Simulation summary

ZrNbSn₂Te₈ in Pm / r2SCAN+D3(BJ) / calculated band gap 0.00 eV
FeCoNi in Amm2, at the lattice parameters of FePtNi / DFT-PBEsol / density of states within about 0.2 eV of the Fermi level 1.066 states/eV per atom / spin polarisation near the Fermi level -68.35 % / largest spin moment on one atom 2.824 μB
AuAg in Pm3̄m / SCAN+rVV10 / calculated band gap 0.00 eV
ordered Sn₀.₂₅Si₀.₂₅Ge₀.₅ in Amm2 / r2SCAN+rVV10 / volume 24.7 Å³/atom
Rh2CuAl in P2/m, on the lattice of Ni2CuAl / LAK / calculated band gap 0.00 eV
Ba₂BiI in R3̄m / DFT-HSE06 / calculated band gap 1.51 eV
Ba₂AsTaO₆ in Fm3̄m / DFT-r2SCAN / density 7.290 g/cm³ / mean distance to the nearest neighbour 2.198 Å / lattice constant a 8.296 Å / mean distance from the As site to its 6 nearest neighbours 2.153 Å
YZn₂Tl in Cmcm / DFT-PBEsol / density of states within about 0.2 eV of the Fermi level 0.364 states/eV per atom
SnPtO4 in Cmmm, +1.5% biaxial strain in the (100) plane / DFT-r2SCAN / lattice constant a 6.507 Å / lattice constant b 6.698 Å / lattice constant c 3.246 Å / density 8.868 g/cm³ / mean distance to the nearest neighbour 2.019 Å / shortest distance from Pt to its first shell of neighbours 1.992 Å
I in I4/mmm / rev-vdW-DF2 (remark: doubtful) / lattice constant c 7.302 Å
AgCu₅ in P6̄2m / EAM (force field) / lowest optical phonon at the zone centre (negative if imaginary) 67.90 cm⁻¹
C₁₀H₆O₆ in C2/c / r2SCAN+D3(BJ) / volume 9.8 Å³/atom [measured: volume 10.47 Å³/atom (296 K, diffraction)]
NaYSSe in R3m, sheared by +4.5% between the [0001] and [11̄00] axes / DFT (LDA) / calculated band gap 1.80 eV
C₄Br₆ in C2/m / DD-PBE0 / calculated smallest direct gap 6.098 eV
CuGeSiP₃ in P1, Cm chemical order, 71% hetero-pairs / DFT-HSE06 (remark: doubtful) / calculated band gap 0.42 eV
AlB2-type CrB₂, (0001) biaxial strain, ε = +1.5% / BEEF-vdW (remark: doubtful) / volume 7.9 Å³/atom [measured: unstrained CrB2 (P6/mmm): volume 7.82 Å³/atom (diffraction)]